| compound | space group | system | theory | remark | result | measured |
|---|---|---|---|---|---|---|
| rock-salt CuO | - | - | SevenNet-l3i5 (machine-learned potential) | - | volume 10 Å³ per atom | CuO (C2/c): volume = 9.85 Å³/atom (diffraction) |
| GaAuSe$_2$ | Pna2$_1$ | (010) facet, 8.5 Å thick film | HSE06 | - | surface energy 0.1 J/m² | - |
| GaCo$_4$Se$_8$ | F$\bar{4}$3m | (001) facet, 5.0 Å thick film | PBEsol | - | work function 5.0 eV | - |
| Rh$_4$RuHf$_5$ | P4/mmm | - | PET-MAD-S 1.6 (machine-learned potential) | - | bulk modulus 156 GPa | - |
| Ga$_4$NiPd$_2$Ca | R$\bar{3}$m | (10$\bar{1}$0) facet, 6.0 Å thick film | r2SCAN | - | surface energy 1.2 J/m² | - |
| SnCu$_4$Ba$_2$Sb$_3$ | P$\bar{4}$m2 | neutral vacancy on the antimony sublattice (5-fold site), supercell size: 30 atoms | r2SCAN | - | mean outward shift of the defect site's first shell of neighbours -0.339 Å; largest shift of a host atom 1.040 Å | - |
| Ag$_3$Sc$_3$Mg$_2$ | P$\bar{1}$ | - | WC | - | density of states within about 0.4 eV of the Fermi level 0.891 states/eV per atom | - |
| SnCuNb | Pnma | (010) facet, 5.8 Å thick film | HSEsol+SOC | - | density of states within about 0.2 eV of the Fermi level 0.372 states/eV per atom | - |
| Pd$_4$La$_2$Ge$_3$As | P4mm | neutral vacancy on the germanium sublattice (site 3 of 3), relative to the pure elements, supercell of 30 atoms | r2SCAN | - | formation energy 2.0 eV | - |
| La$_5$AsP$_3$Sb | Cm | - | r2SCAN | - | density of states within about 0.4 eV of the Fermi level 0.149 states/eV per atom | - |
| Pb$_4$Sr$_4$S$_4$TeSe$_3$ | R3m | - | MACE-MPA-0 (machine-learned potential) | - | elastic constant C44 31.51 GPa; highest zone-centre vibration of the computed cell 192.3 cm⁻¹; energy of mixing from SrPbSSe and SrPbSTe in the R3m structure 9.883 meV/atom; Poisson's ratio (Hill average) 0.252; longitudinal speed of sound in a polycrystal 3.580 km/s; transverse speed of sound in a polycrystal 2.062 km/s | - |
| Zn$_3$Hg$_2$Se$_3$Te$_2$ | R3m | (11$\bar{2}$0) facet, 4.2 Å thick film | r2SCAN | - | surface energy 0.2 J/m² | - |
| Mo$_3$S$_3$Br | R$\bar{3}$ | neutral molybdenum antisite on the bromine site, supercell size: 28 atoms | r2SCAN | - | mean outward shift of the defect site's first shell of neighbours -0.025 Å; largest shift of a host atom 0.119 Å | - |
| Cu$_4$La$_2$As$_3$P | Amm2 | - | r2SCAN | - | formation energy -0.8 eV per atom | - |
| Cd$_3$MgSSe$_3$ | Pm | - | PBEsol | - | shear modulus (Hill average) 15.25 GPa; Young's modulus (Hill average) 41.72 GPa; Poisson's ratio (Hill average) 0.368 | - |
| V7Pt | I4/mmm | W substituting for V (next to 4 Pt and 10 V), 1 in 28 | PBEsol | - | substitution energy 0.1 eV | - |
| CoTiSi | P$\bar{6}$2m | manganese on the silicon site (next to 6 Co and 3 Ti), 1 out of 9 | PBEsol | - | lattice constant a 5.948 Å; lattice constant c 3.691 Å; mean distance from the doped site to its 9 nearest neighbours 2.383 Å; change in volume per atom 0.012 % | - |
| PbI$_2$ | P3m1 | 2D slab, 3-layer slab | MGGAC | - | calculated band gap 3.2 eV | PbI2 (R-3m): band gap = 2.98 eV (film, 1 layer, scanning tunnelling spectroscopy) |
| 6H-SiC | - | cadmium on the silicon site (site 3 of 3), 1 out of 24 | PBEsol | doubtful: the moment doesn't fit the electron count, so bands are partly filled on this k-mesh | calculated widest gap near the Fermi level 0.944 eV; calculated gap between filled and empty levels 0.000 eV | undoped SiC (6H, P63mc): band gap = 2.86 eV (300 K) |
| RhCo2Ni3Al6 | P4mm | Pd substituting for Rh, 1 in 4 | r2SCAN | doubtful | net spin moment of the cell 4.318 μB | - |
| SnGeTe$_3$ | - | 2D slab | r2SCAN | doubtful: the average over energy may be far from the value at the Fermi level itself, and can even change the other way | density of states within about 0.4 eV of the Fermi level 0.374 states/eV per atom | - |
| V$_3$N$_2$ | R$\bar{3}$c | - | LDA | - | calculated band gap 0.0 eV | - |
| PdFe$_4$Hf$_5$ | P4/mmm | - | PBEsol | - | bulk modulus 182 GPa | - |
| WPdP$_2$ | P6$_3$/mmc | carbon on the phosphorus site, 1 out of 16 | PET-MAD-S 1.6 (machine-learned potential) | - | substitution energy 2.3 eV | - |